Simulation summary

[PBE] MgRhGa2 in Fm-3m, No. 225: cell volume per atom = 15 A^3/atom
[r2SCAN+rVV10 fit to orders] RbFe2Te3 in Cmcm, No. 63, transition: Néel: Curie-Weiss temperature from energy mapping = -1338 K, spin-wave bandwidth from exchange constants fitted to magnetic orderings = 291 meV, spin-wave velocity (total-energy mapping) = 101.5 km/s
[HSE06] TlBF4 in I41/amd: calculated min. direct gap = 7.22 eV, ρ = 4.96 g cm⁻³, energy above the lowest-energy combination of other phases = 8 meV/atom
[the RPA on formation and cohesion (on PBEsol's orbitals)] Ti2Si in I4/mcm, No. 140 (remark: from hcp Ti): RPA energy of formation ΔE_f = -0.66 eV atom⁻¹
[r²SCAN] Y2Cu6Zn11 in R-3m, No. 166: cell volume per atom = 15 A^3/atom
[PBEsol+DMFT at 600 K, paramagnetic] Tl2CuO4 in Cmce, double counting: following, kelvin: 600: DMFT gap in the paramagnetic phase = 0.0 eV, largest PM-state long-lived site magnetic moment along one axis calculated with DMFT = 0.8 Bohr magnetons, maximum root-mean-square z component of the instantaneous local moment in DMFT = 0.94 Bohr magnetons
[PBE] LaCuS2 in Pnma, No. 62: magnetization M = 0.0 μB/atom
[r2SCAN+U+rVV10] Co2ICl3 in C2, No. 5: ρ = 3.48 g cm⁻³, energy above the lowest-energy combination of other phases = 66 meV/atom
[r²SCAN] ScHfW2B6 in Amm2, No. 38: ΔH_f = -0.8 eV atom⁻¹
[PBE] VPt3 in P63/mmc, No. 194, NM calculation: cell volume per atom = 15 A^3/atom; vs measured: VPt3 (Pm-3m): volume = 14.59 Å³/atom (diffraction)
[r²SCAN] SrTiF6 in R-3m: magnetization M = 0.0 μB/atom
[PBE] CuVO3 in C2/c, No. 15: ΔH_f = -1.7 eV atom⁻¹
[HSE06] Na3LiRe4O16 in P-43m: magnetization M = 0.0 μB/atom
[HSE06 with spin-orbit coupling] Cs2AgBi in Cmcm, No. 63: difference between the direct and fundamental band gaps (HSE06+SOC) = 0.23 eV, HSE06 energy gap without minus with spin-orbit interaction = 0.29 eV
[r²SCAN] EuRhH3 in Pm-3m, No. 221: ΔH_f = -0.6 eV atom⁻¹
[r²SCAN] SrRuSnF in P4/nmm (remark: the magnetic order is undecided): magnetization M = 0.2 μB/atom